Computed values

vanadium phosphorus triselenide [R3̄] by r2SCAN+rVV10 => largest atomic moment 2.33 μB, magnetisation 0.00 T, lead of parallel spins over the best other order -202 meV per magnetic atom
Sr2MnWO6 [P21/c] by PBE => largest atomic moment 4.01 μB, magnetisation 0.00 T, lead of parallel spins over the best other order -33 meV per magnetic atom [experimental value: ordered moment 4.54 μB (for Mn, 2.4 K, neutron powder diffraction)]